According to DFT (r2SCAN), Ti₃VC₂P₂ (space group P3̄m1, no. 164) (uniaxially strained by +1.2% along [0001]) has a volume of 12.2 Å³ per atom.

At the PET-OMat-S (machine-learned potential) level, TaTiW₂Co₈ (space group P3m1, no. 156) shows an energy of formation of -0.11 eV per atom.

According to optPBE-vdW, C₁₃H₉BrN₂O₂S (space group P2₁/c, no. 14) has a mean electron mass of 6.99 electron masses.

According to DFT-PBEsol, Fe6AlSnC2 (space group P4/mmm) (P4/mmm order with 33% unlike pairs) (remark: doubtful) has a volume of 10.5 Å³ per atom.

According to DFT (r2SCAN), Ac₂O₃ (space group P3̄m1, no. 164) ((0001) biaxial strain, ε = -1%) has a volume of 18.2 Å³ per atom. When unstrained Ac2O3 (P-3m1) is measured, the volume is 18.16 Å³/atom (diffraction).

At the Stillinger-Weber (force field) level, CdHg3STe3 (space group Pmm2) shows a volume of 31.3 Å³ per atom.

At the hybrid DFT (HSE06) level, Ti₃C₂Si (space group P6₃/mmc, no. 194) (applied [112̄0]–[0001] shear of +1.5%) shows a theoretical band gap of 0.00 eV. Measurements on unstrained Ti3C2Si (P63/mmc) find a band gap of 0 eV (a metal, no gap).

At the hybrid DFT (HSE06) level, NaHSe (space group P2₁/m, no. 11) shows a shortest distance from H to its first shell of neighbours of 1.471 Å and a longest distance from H to its first shell of neighbours of 1.471 Å.